When a free-standing 2D crystal of Ba₂SnGeS₄ is calculated with GGA-PBE (remark: doubtful), the valence band maximum below the vacuum level is 2.72 eV. We ran PET-OMAD-S (machine-learned potential) on marcasite-type RuP2 (Pnnm) and found that its average volume per atom is 14.3 A^3/atom. In experiments on it, the volume is 14.42 Å³/atom (diffraction). When ScLuTa2O8 (P2) is calculated with GGA-PBE (remark: doubtful), the me* is 1.92 m₀. We ran GGA-PBE on the gold scandium telluride AuScTe₂ (R3m) and found that its average volume per atom is 34.3 A^3/atom. We ran HSE on the barium ruthenium tantalum oxide Ba₂RuTaO₆ (P4/mmm) (+3% biaxial strain in the (001) plane, other dimensions held) and found that its calculated band gap is 0.00 eV. When Hf₂SiC₃ (Cm) is calculated with GGA-PBEsol, the density of states N(E) averaged over approximately EF ± 0.2 eV is 0.344 states/eV per atom. We ran GFN1-xTB (tight binding) on the hafnium titanium oxide HfTi₃O₈ (C222) (-3% biaxial strain in the (001) plane) (remark: doubtful) and found that its mh* (harmonic average over directions) is 1.937 m₀. When the molybdenum vanadium sulfide MoVS₄ (P6̄m2) (+1% biaxial strain in the (0001) plane) is calculated with PBE+D3(BJ), the calculated band gap is 0.00 eV. We ran rVV10 on the tin zirconium titanium oxide Sn₂ZrTiO₆ (Pmm2) and found that its calculated band gap is 1.49 eV. When Cd₈Se₅Te₃ (P3m1) (-3% biaxial strain in the (0001) plane, other dimensions held) is calculated with PET-OMat-S (machine-learned potential), the strain energy per atom is 17.80 meV atom⁻¹ and the average in-plane stress (tensile positive) is -3.138 GPa. We ran PET-MAD-S 1.6 (machine-learned potential) on CSi₉ (R3m) and found that its bulk modulus is 99 GPa. We ran GGA-PBEsol on Sn₃GeO₈ (I4̄2m) and found that its average volume per atom is 10.9 A^3/atom. When zinc telluride (P6₃mc) is calculated with GGA-PBE, the me* is 0.08 m₀. As measured, ZnTe (cubic (Td), F-43m) has an electron mass of 0.12 m_e (single crystal). We ran GGA-PBEsol on the sodium copper oxide Na₃CuO₂ (Ibam) (-0.8% biaxial strain in the (001) plane) and found that its strain energy per atom is 0.895 meV atom⁻¹ and its average in-plane stress (tensile positive) is -1.042 GPa. When the cadmium magnesium vanadium oxide CdMgV₂O₇ (C2) is calculated with SevenNet-l3i5 (machine-learned potential), the wavenumber of the lowest-lying optical phonon at the Brillouin zone centre (negative if imaginary) is 29.42 cm⁻¹. We ran optB88-vdW on Ga2AlPAs2 (I-4m2) (remark: without LO-TO splitting) and found that its ω_max(Γ) is 380 cm⁻¹. We ran GGA-PBE on lutetium tantalate (C2) and found that its me* is 2.09 m₀. When In2BSb3 (I-4m2) is calculated with DFT-LDA, the average volume per atom is 27.3 A^3/atom. We ran SCAN on Hf₄CN₃ (Pm3̄m) and found that its average volume per atom is 11.6 A^3/atom. We ran r²SCAN on a sheet of WMoS4 and found that its me* is 0.38 m₀. We ran GGA-PBEsol on InGa₂N₂As (P3m1) (-2% biaxial strain in the (11-20) plane) and found that its lattice strain Δd/d0 of the (112̄0) planes is 1.630 %. When CdSnSiGeO₇ (P1) (-1.2% uniaxial strain along [010]) is calculated with PET-OMAD-S (machine-learned potential), the average volume per atom is 12.5 A^3/atom. When the Li-Ag compound LiAg₇ (Fm3̄m) is calculated with DFT-LDA, the Hill-averaged shear modulus GH is 39.47 GPa, the Hill Young's modulus EH is 106.6 GPa, the C11 is 147.3 GPa, the C12 is 104.9 GPa and the C44 is 59.76 GPa. We ran MACE-MPA-0 (machine-learned potential) on the indium lead silicide In₄PbSi (R3m) (remark: without LO-TO splitting) and found that its ω_max(Γ) is 176 cm⁻¹. When the rubidium titanium selenide Rb₄TiSe₄ (P4̄3m) is calculated with PET-OMAD-S (machine-learned potential), the ΔHf is -1.16 eV/atom. When the barium aluminum silicide BaAl₄Si₃ (P4/mmm) is calculated with GGA-PBE, the bulk modulus is 45 GPa. We ran rigid-ion Morse (force field) on the barium titanium tin oxide Ba₂TiSnO₆ (Pmm2) (remark: doubtful) and found that its average volume per atom is 13.4 A^3/atom. When Ge₅Si₉ (R3m) is calculated with GGA-PBEsol (remark: without LO-TO splitting), the ω_max(Γ) is 488 cm⁻¹. We ran mBJ on the magnesium zinc oxide MgZn₂O₃ (P3m1) and found that its mh* (harmonic average over directions) is 1.368 m₀. When CuPt-ordered InGaP2 (R3m) (+3% biaxial strain in the (0001) plane) is calculated with GW (G0W0 from PBE), the calculated band gap is 0.95 eV. Experiment gives unstrained Ga0.5In0.5P (CuPt-ordered, R3m) a band gap of 1.85 eV (298 K, ordered alloy, smallest gap observed). We ran GGA-PBE on cubic lanthanum titanium trioxide and found that its average volume per atom is 12.4 A^3/atom. In the lab, it shows a volume of 12.05 Å³/atom (diffraction). We ran GFN1-xTB (tight binding) on wurtzite SiGe (P6₃mc) and found that its calculated lowest direct band-gap energy E_dir is 1.050 eV.